formula & symmetry & method & result & experiment \\
\hline
Pb(OH)Cl & C2/m & vdW-DF-cx & V/N 17.3 Å³/atom & volume 17.49 Å³/atom (diffraction) \\
Nb$_{2}$Sn & Cmcm & r²SCAN & total magnetic moment per atom 0.00 μB/atom & - \\